β-GaS (P6_3/mmc), atomically thin sheet, 1 ML / PBE / ionization energy 6.28 eV; vs measured: GaS (P63/mmc): ionisation energy 6.5 eV (ultraviolet photoemission in ultrahigh vacuum)